Calculated properties

Compound & Symmetry & Method & Result & experiment \\
\hline
LiGeBO$_{4}$ & I$\bar{4}$ & r2SCAN meta-GGA & volume 10.0 Å³/atom & volume 9.99 Å³/atom (diffraction) \\
HgTlSi$_{5}$As$_{3}$ & R3m & r2SCAN+rVV10 & energy of formation 0.04 eV/atom & - \\
CsTaS3 & Cmc21 & HSE06 hybrid DFT & calculated band gap 1.26 eV & - \\
Cs$_{2}$RbMnCl$_{6}$ & I4/m & r2SCAN+rVV10 & energy of formation -2.01 eV/atom & - \\
Ca$_{2}$Ir$_{3}$Si & R$\bar{3}$m & r2SCAN meta-GGA & volume 17.2 Å³/atom & - \\
spinel CdFe$_{2}$O$_{4}$ & Fd$\bar{3}$m & r2SCAN+rVV10 & largest atomic moment 3.90 μB; magnetisation 0.00 T; lead of parallel spins over the best other order -60 meV per magnetic atom & - \\
Mn2Ni2IrGa5 & P4/mmm & r2SCAN meta-GGA & net moment 0.00 μB/atom & - \\
Ta$_{3}$CoTe & P4/nmm & r2SCAN+rVV10 & energy of formation -0.07 eV/atom & - \\